Computed values

Within DFT (PBE), a sheet of AgP2BiSe6 (isotropic in-plane strain of +1.5%) is found to have a strain energy of 2.245 meV/atom and an average in-plane stress (tensile positive) of 0.600 N/m.
Within DFT (PBEsol), Rh2Al5 (space group P6_3/mmc, no. 194) is found to have a volume per atom of 15.0 Å³ per atom.
Within DFT (r2SCAN), Sr2HfTiO6 (space group P4/mmm, no. 123) (under uniaxial strain of +1% in the [100] direction) is found to have a strain energy of 1.031 meV/atom and a uniaxial tensile stress (negative in compression) of 2.726 GPa.
Within MS2, Pd (space group Fm-3m) is found to have an electronic density of states near the Fermi level (within about 0.2 eV) of 1.926 states/eV per atom and a mean magnitude of the group velocity on the Fermi surface of 3.090 10⁵ m/s.
CoAgInSb (space group Pmn2_1, no. 31) was studied in PET-OMat-S (machine-learned potential), where its isotropic shear modulus μ (Hill approximation) equals 24.17 GPa and its aggregate Young's modulus Y (VRH) equals 64.64 GPa.
Within RPBE, BaPbF2I2 (space group R-3m, no. 166) is found to have a hole effective mass (harmonic mean over directions) of 2.717 m_0, a C11 of 30.75 GPa, a C12 of 18.60 GPa, a C13 of 4.49 GPa and a C33 of 8.05 GPa.
Cd3BeS3Se (space group P3m1) was studied in hybrid DFT (HSE06), where its calculated band gap equals 2.04 eV.
Within DFT (PBEsol), Ti3W4 (space group Fmmm, no. 69) (under uniaxial strain of -1.6% in the [001] direction) is found to have an electronic density of states near the Fermi level (within about 0.2 eV) of 1.199 states/eV per atom.
V5CN4 (space group R-3m, no. 166) was studied in DFT (PBEsol), where its electronic density of states near the Fermi level (within about 0.2 eV) equals 0.727 states/eV per atom.
Within CHGNet 0.3.0 (machine-learned potential), cubic perovskite cesium germanium chloride is found to have an isotropic shear modulus μ (Hill approximation) of 10.52 GPa, an aggregate Young's modulus Y (VRH) of 28.31 GPa, a C11 of 58.55 GPa, a C12 of 16.52 GPa, a C44 of 6.36 GPa and a ν_VRH of 0.345.
Si3Ge2Sn (space group P3m1) (+1.2% biaxial strain in the (10-10) plane) was studied in SevenNet-0 (machine-learned potential), where its strain energy equals 2.139 meV/atom and its average in-plane stress (tensile positive) equals 1.214 GPa.
ZrTi2N3 (space group P-3m1, no. 164) (+3% equibiaxial strain in (10-10)) was studied in PET-OMat-S (machine-learned potential), where its volume per atom equals 10.9 Å³ per atom.
Within GLLB-SC, Ga3AlAs4 (space group P3m1, no. 156) is found to have a m_e* of 0.07 m_0.
TaHf2WO8 (space group Cmm2, no. 35) was studied in SevenNet-l3i5 (machine-learned potential), where its isotropic shear modulus μ (Hill approximation) equals 76.39 GPa, its aggregate Young's modulus Y (VRH) equals 204.5 GPa, its ν_VRH equals 0.339, its speed of sound (longitudinal, polycrystalline) equals 5.801 km s⁻¹, its polycrystalline transverse sound velocity equals 2.866 km s⁻¹ and its elastic Debye temperature θ_D equals 411.2 K.
Within PBE+D3(BJ), MoSSe (space group P-6m2) (+1% biaxial strain in the (0001) plane) is found to have a strain perpendicular to the (0001) plane of -0.360 %.
MgScAlO4 (space group R3m, no. 160) (under 4 GPa) was studied in DFT (PBE), where its calculated band gap equals 4.56 eV.
Zr4HfO10 (space group Immm, no. 71) (under 3 GPa) was studied in DFT (PBEsol), where its calculated E_g (direct) equals 3.507 eV.
ScAl5N6 (space group C2/m) (-2% uniaxial strain along [010]) was studied in hybrid DFT (HSE06), where its calculated band gap equals 3.90 eV.
Within optB86b-vdW, MnPtGa (space group P63/mmc) (-1.6% biaxial strain in the (0001) plane) is found to have a net magnetic moment μ of 1.13 Bohr magnetons per atom. In the lab, unstrained MnPtGa (Ni2In type, P63/mmc) shows a saturation moment per atom of 0.8767 μB (powder, 4 K, VSM magnetometry).
Ti7Cu3Al4 (space group P4mm, no. 99) (biaxially strained by -3% in the (001) plane, cell otherwise fixed) was studied in DFT (PBE), where its average nearest-neighbor distance ⟨d_NN⟩ equals 2.701 Å, its minimum distance from Al to its nearest neighbors equals 2.732 Å and its maximum distance from Al to its first-shell neighbors equals 2.817 Å.
Within DFT (PBE), Mn2AuIn (space group P4/mmm, no. 123) (+1% equibiaxial strain in (110)) is found to have an electronic density of states near the Fermi level (within about 0.4 eV) of 0.591 states/eV per atom, a maximum atom-resolved spin moment of 3.695 μB, a strain energy of 1.781 meV/atom and an average in-plane stress (tensile positive) of 1.693 GPa.
Within BLYP, cubic SbRb3 (remark: doubtful: the gap is so narrow that the bands may be inverted) is found to have a m_e* of 0.07 m_0.
Within DFT (PBEsol), MnCoO2 (space group I4_1/amd, no. 141) is found to have an enthalpy of formation of -1.11 eV atom⁻¹.
wurtzite AlAs (space group P63mc) was studied in GFN1-xTB (tight binding), where its minimum optical phonon frequency ω_min at the Γ point (imaginary modes negative) equals 38.38 cm-1.
Within PBE+D3(BJ), NbWS3Te (space group Pm, no. 6) (remark: doubtful) is found to have an electronic density of states near the Fermi level (within about 0.4 eV) of 0.501 states/eV per atom.
Within DFT (PBE), WN (space group Fm-3m) is found to have an enthalpy of formation of 0.31 eV atom⁻¹. In experiments on WN (δ, WC-type, P-6m2), the formation enthalpy is -24.5 kJ/mol (298 K).
PdNiSi2 (space group P4mm, no. 99) was studied in DFT (PBE), where its electronic density of states near the Fermi level (within about 0.2 eV) equals 0.280 states/eV per atom and its mean magnitude of the group velocity on the Fermi surface equals 6.402 10⁵ m/s.
ScTi2FeO6 (space group R3, no. 146) was studied in DFT (PBEsol), where its density equals 4.632 g/cm³, its average nearest-neighbor distance ⟨d_NN⟩ equals 1.955 Å, its lattice constant a equals 5.120 Å, its cell length c equals 13.86 Å and its average distance from the Ti site to its 6 nearest neighbors equals 2.004 Å.
Ta2W3Ge2Si8 (space group Fmm2, no. 42) (+1% equibiaxial strain in (001)) was studied in DFT (r2SCAN), where its maximum distance from Ta to its first-shell neighbors equals 2.705 Å and its strain perpendicular to the (001) plane equals -0.371 %.
Within DFT (r2SCAN), RbNiMo2O8 (space group P-3m1) is found to have a calculated k-mesh bandgap (can be wider than the actual bandgap, values under 0.1 eV given as 0) of 0.00 eV.
Within MACE-MPA-0 (machine-learned potential), Fe2CoNi2 (space group R-3m, no. 166) (+0.75% equibiaxial strain in (0001)) is found to have a strain energy of 1.449 meV/atom and an average in-plane stress (tensile positive) of 2.649 GPa.
Within DFT (PBEsol), 21R-silicon carbide (under uniaxial strain of +1.5% in the [0001] direction) is found to have a m_e* of 0.51 m_0. Measurements on unstrained SiC (alpha, wurtzite, P63mc) find an electron mass of 0.6 m_e (300 K).